Calculations on Au7Ag5 [C2/m] with r²SCAN yield a formation energy of -0.07 eV per atom. With GGA-PBEsol, we obtain for V4CoRh5Pt2 [C2/m] (remark: doubtful: it relaxed to a cell whose proportions differ from the given one's by over 8%) a formation energy of -0.39 eV per atom. With PET-OMAD-S (machine-learned potential), we obtain for monoclinic Rh1 Ru5 Ta6 [C2/m] a formation energy of -0.37 eV per atom. With GAM, we obtain for triclinic As1 Cd2 Ge1 P3 Sn1 [P1] a formation energy of -0.01 eV per atom. With r²SCAN, we obtain for orthorhombic Nb1 O4 V1 [Pmma] a formation energy of -2.67 eV per atom. With LDA, we obtain for orthorhombic Ir1 O4 W1 [Cmmm] a formation energy of -1.83 eV per atom. With MACE-MPA-0 (machine-learned potential), we obtain for monoclinic Au3 Pd8 [C2/m] a formation energy of -0.05 eV per atom. Calculations on tetragonal Si4 Ti5 [P4_12_12] with r2SCAN+SOC (remark: doubtful: it includes the strain energy of another functional's geometry) yield a formation energy of -0.83 eV per atom. Measurements on Si4 Ti5 (P41212) find a formation enthalpy of -683 kJ/mol, or -0.786 eV/atom (mass spectrometry). With SevenNet-0 (machine-learned potential), we obtain for trigonal Cs2 I3 K1 [P-3m1] a formation energy of -1.66 eV per atom. With r²SCAN, we obtain for rhombohedral C4 Nb1 Ta2 W1 [R3m] a formation energy of -0.49 eV per atom. With AM05, we obtain for hexagonal Cu1 In1 Lu1 [P-62m] (remark: doubtful: it includes the strain energy of another functional's geometry) a formation energy of -0.38 eV per atom. Calculations on orthorhombic Cu2GeSe3 [Imm2] with MACE-MPA-0 (machine-learned potential) yield a formation energy of -0.25 eV per atom. Experiment gives Cu2GeSe3 (Imm2) a formation enthalpy of -173.9 kJ/mol (298 K, EMF). Calculations on monoclinic Hg2 S6 Se1 Zn5 [Cm] with SevenNet-l3i5+D3(BJ) (machine-learned potential) yield a formation energy of -0.65 eV per atom. With r²SCAN, we obtain for trigonal Au1 Ba6 Ni1 [P-31c] a formation energy of -0.19 eV per atom. With PET-OMat-S (machine-learned potential), we obtain for monoclinic Ca1 Ga4 [C2/m] (remark: doubtful) a formation energy of -0.37 eV per atom. Calculations on monoclinic Al3 As5 Ga2 [Cm] with r2SCAN+D3(BJ) yield a formation energy of -0.54 eV per atom. Calculations on a sheet of rhombohedral S1 Sb2 Se2 [R3m] (1 layer) with rVV10 yield a formation energy of -0.21 eV per atom. Calculations on orthorhombic Au1 Ca2 N1 [Cmcm] with r2SCAN+D4 (remark: doubtful: it includes the strain energy of another functional's geometry) yield a formation energy of -0.93 eV per atom. With LDA, we obtain for monoclinic N12 Nb5 Ta3 [Pm] (remark: doubtful: it includes the strain energy of another functional's geometry) a formation energy of -1.43 eV per atom. Calculations on tetragonal Bi1 Ge2 Hf1 O8 [I-4m2] with GGA-PBEsol yield a formation energy of -1.96 eV per atom. With HSE, we obtain for tetragonal Cu1 Ir1 Mg4 [P4/mmm] (remark: doubtful: it includes the strain energy of another functional's geometry) a formation energy of -0.23 eV per atom. With PET-OMat-S (machine-learned potential), we obtain for tetragonal Co8 Fe1 [I4/mmm] a formation energy of 0.01 eV per atom. With r²SCAN, we obtain for tetragonal Cl1 Cs1 F1 [I4/mmm] a formation energy of -2.01 eV per atom. With HSE, we obtain for orthorhombic Mo1 Ti1 V4 [Cmmm] a formation energy of -0.03 eV per atom. With PET-OMAD-S (machine-learned potential), we obtain for cubic Ba1 Bi3 [Pm-3m] a formation energy of -0.53 eV per atom. Calculations on cubic Rh1 Ru1 V1 Zn1 [F-43m] with HSE (remark: doubtful: it includes the strain energy of another functional's geometry) yield a formation energy of -0.57 eV per atom. With r2SCAN+D3(BJ), we obtain for a sheet of monoclinic S4 Sc1 Ta1 [P2/m] (1 layer) a formation energy of -1.51 eV per atom. Calculations on orthorhombic Al3 Pt1 [Pnma] with LDA (remark: doubtful: it includes the strain energy of another functional's geometry) yield a formation energy of -0.69 eV per atom. With vdW-DF2, we obtain for orthorhombic Pt7 V1 Zn1 [Imm2] (remark: doubtful: it includes the strain energy of another functional's geometry) a formation energy of -0.19 eV per atom. Calculations on monoclinic S1 Si1 Sn2 Te3 [Cm] with PET-OMat-S (machine-learned potential) yield a formation energy of -0.22 eV per atom. With LDA, we obtain for orthorhombic Ge2 Ir1 Pd1 [Pmn2_1] (remark: doubtful: it includes the strain energy of another functional's geometry) a formation energy of -0.45 eV per atom. With r²SCAN, we obtain for monoclinic C2 N2 S3 Sc8 Se1 [C2/m] a formation energy of -1.83 eV per atom.